| compound | space group | case | observed | method | remark | computed bandgap [eV] |
|---|---|---|---|---|---|---|
| α-BeCl2 | Ibam | - | - | GW (G₀W₀@PBE) | - | 9.23 |
| Au1 Bi1 Cl1 Sb1 | R3m | under an applied pressure of 1 GPa | - | DFT-LDA | - | 0.47 |
| ordered MoS$_{0.25}$Se$_{1.75}$ | P3m1 | +2% (0001) biaxial strain, out-of-plane dimension fixed | - | HSE06@PBE | - | 0.75 |
| MgZnO2 | P3m1 | - | MgZnO2 (alloy, P63mc): band gap = 4.5 eV (film) | WC | - | 1.64 |
| ordered Ga$_{0.25}$Al$_{0.75}$N | P3m1 | +1.6% strain along [0001], no Poisson relaxation | Ga0.25Al0.75N (alloy, wurtzite, P63mc): band gap = 5.25 eV (film, 300 K, deep-UV photoluminescence) | GW (G₀W₀@PBE) | - | 4.61 |
| Al8 As3 P2 Sb3 | P3m1 | -1.2% uniaxial strain parallel to [0001] | - | DFT (PBE) | doubtful: the gap is so narrow that the bands may be crossed or inverted | 0.09 |
| SC16 gallium arsenide | - | under an applied pressure of 4 GPa | GaAs (cubic, F-43m) at ambient pressure: band gap = 1.4 eV (298 K) | hybrid DFT (HSE06) | - | 0.18 |
| Al1 Ga1 Mg3 O6 | R3m | - | - | PBE0 | - | 5.55 |
| hexagonal close-packed lanthanum | - | biaxial ε$_{∥}$ = -0.8%, (0001) plane | unstrained La (fcc, Fm-3m): band gap = 0 eV (a metal, no gap) | TPSS | - | 0.00 |
| Pb1 Si5 | C2/m | +3% (010) biaxial strain, out-of-plane dimension fixed | - | DFT (PBEsol) | - | 0.00 |
| N4 Sc1 Ti3 | Pm$\bar{3}$m | biaxial ε$_{∥}$ = +1%, (001) plane | - | DFT (PBE) | - | 0.00 |
| Cs3LuCl3Br3 | R3m | at 1.5 GPa | - | PBE0@PBE | - | 6.53 |
| Pb2SbNbO6 | Pmm2 | - | - | rev-vdW-DF2 | - | 0.64 |
| Ba3 O9 Sn2 Zr1 | P4/mmm | - | - | HSE06@PBE | - | 3.23 |
| SrPbZrTiO6 | P4mm | -3% uniaxial strain along [001] | - | hybrid DFT (HSE06) | - | 3.35 |
| B1 C1 O1 Sc1 | - | free-standing 2D crystal, cell parameters taken from GaBCO | - | DFT (PBE) | - | 0.22 |